crystal	symmetry	system	functional	remark	volume [Å³/atom]	measured
ordered MoSe0.25Te1.75	No. 156	ε_biax = -3.6% in the (0001) plane	LDA	-	21.9	-
NaCdF3	No. 221	-	r2SCAN+rVV10	-	16.5	-
Ni2Se3	No. 166	P = 4.5 GPa	r2SCAN+rVV10	-	16.3	-
SnSSe	No. 26	-	HSE06+D3	-	25.1	-
Ca2TiSnPN3	No. 6	ε_biax = -2.4% in the (001) plane	HSE06	-	14.4	-
Yb4SiSe3	No. 47	-	PBEsol	-	23.5	-
AgHoO2	R-3m	-	r2SCAN	not the ground state	14.2	-
LiPt2	Fd-3m	-	PBEsol	-	16.5	volume = 18.29 Å³/atom (diffraction)